Computed values

HSE run on GdMnO3 [Pnma] finished: calculated band gap = 2.2 eV [lab value: band gap = 1.2 eV (UV-visible absorption)]
r2SCAN+D4 run on tetragonal silver gallium disulfide finished: lattice constant a = 5.736 Å, lattice constant c = 10.322 Å [lab value: a = 5.755, c = 10.28 Å (chalcopyrite, 298 K)]
HSE run on orthorhombic palladium diselenide [Pbca], based on the r²SCAN-rVV10 crystal structure finished: calculated band gap = 0.6 eV [lab value: band gap = 0.5 eV (layered pentagonal, optical transmission and reflection)]
GGA-PBE run on Mn2Al3Si3O14H3 [P21/m] finished: elastic constant C33 = 249 GPa, elastic constant C44 = 51.5 GPa, elastic constant C66 = 83.3 GPa
PBE0 run on rocksalt rubidium bromide [Fm-3m] finished: elastic constant C33 = 29.2 GPa, elastic constant C44 = 4.3 GPa, elastic constant C66 = 4.3 GPa [lab value: C44 = 3.8 GPa (cubic, single crystal, 300 K)]
optB86b-vdW run on TlAgTe2 [I-4m2] finished: lattice constant a = 3.502 Å, lattice constant c = 18.972 Å [lab value: a = 3.92, c = 15.22 Å (298 K)]
PBE0 run on diiron arsenide (Fe2As) [P4/nmm] finished: energy of formation = -0.1 eV per atom
r2SCAN+D4 run on Ta2Ba3Se9 [P21/c] finished: lattice constant a = 7.390 Å, lattice constant b = 12.464 Å, lattice constant c = 17.665 Å, cell angle β = 97.30 degrees [lab value: a = 7.358, b = 12.374, c = 17.593 Å (monoclinic Ba3TM2Se9 type, 273 K, single-crystal XRD, on the paper's own axes)]
DFT-LDA run on β-K2SO4-type thallous selenate (remark: it relaxed far from the starting structure) finished: elastic constant C33 = 53.8 GPa, elastic constant C44 = 7.9 GPa, elastic constant C66 = 9.0 GPa
PBE0, Reuss's bound, as under hydrostatic pressure run on alpha-diarsenic tritelluride finished: bulk modulus = 11 GPa [lab value: bulk modulus = 24 GPa (powder, high-pressure X-ray diffraction)]
HSE06+D3 run on farringtonite magnesium orthophosphate [P21/c] finished: lattice constant a = 5.060 Å, lattice constant b = 8.133 Å, lattice constant c = 8.775 Å, cell angle β = 121.27 degrees [lab value: a = 7.604, b = 8.239, c = 5.079 Å (farringtonite, Mg3(PO4)2-I, 298 K, P21/n setting, powder XRD, on the paper's own axes)]
PBE+D3 run on chalcopyrite silver indium disulfide [I-42d] finished: volume = 24 Å³ per atom [lab value: volume = 24.16 Å³/atom (diffraction)]
SCAN run on lanthanum oxide bromide (LaOBr) [P4/nmm] finished: energy of formation = -3.3 eV per atom
HSEsol run on dipotassium telluride (K2Te) [Fm-3m] finished: lattice constant a = 8.093 Å [lab value: a = 8.168 Å (antifluorite)]
optB88-vdW run on tin hexaselenohypodiphosphate (Sn2P2Se6) [P21/c] finished: energy of formation = -0.3 eV per atom
GGA-PBEsol run on 3C-carborundum (remark: of the electrons alone, at long wavelengths) finished: refractive index = 2.66, birefringence = 0.000 [lab value: refractive index = 2.647 (β, at 589 nm); SiC (6-layer polytype, P63mc): size of the birefringence = 0.043 (at 589 nm, Thibault's sodium-light value)]
GGA-PBE run on cubic barium zirconium oxide [Pm-3m] finished: isotropic shear modulus = 91.9 GPa, isotropic Young's modulus = 229 GPa, isotropic Poisson's ratio = 0.245, elastic constant C11 = 291 GPa, elastic constant C12 = 79.1 GPa, elastic constant C13 = 79.1 GPa [lab value: shear modulus = 103 GPa, Young's modulus = 240.5 GPa (polycrystal, 96% dense, 298 K), Poisson's ratio = 0.31]
GGA-PBEsol run on manganous bromide (MnBr2) [P-3m1] finished: energy of formation = -0.7 eV per atom [lab value: formation enthalpy = -1.33 eV/atom (298 K, from Mn(s) and liquid Br2, evaluated from literature data)]
vdW-DF2 run on FeB-type manganese monoboride finished: energy of formation = -0.3 eV per atom [lab value: formation enthalpy = -75.3 kJ/mol (298 K)]
r²SCAN run on KSb [P21/c] finished: energy of formation = -0.6 eV per atom [lab value: formation enthalpy = -82.42 kJ/mol (298.15 K, National Bureau of Standards selected value)]
BLYP run on cristobalite-type boron orthophosphate [I-4] finished: electronic permittivity = 2.55 [lab value: electronic permittivity = 2.7 (tetragonal I-4, single crystal, in the basal plane, 300 K, FTIR reflectivity)]
PBE+D3 run on FeBaF4 [Cmc21] (remark: in its own antiferromagnetic order) finished: net moment = 0.0 μB per atom
B3LYP run on Ga4Pb4GeS12 [P-421c], single point on the r2SCAN geometry finished: calculated least direct gap = 3.64 eV [lab value: band gap = 2.28 eV (optical absorption edge)]
GGA-PBE run on Heusler Ni2MnSn [Fm-3m] finished: lattice constant a = 6.058 Å [lab value: a = 6.045 Å (D0_3)]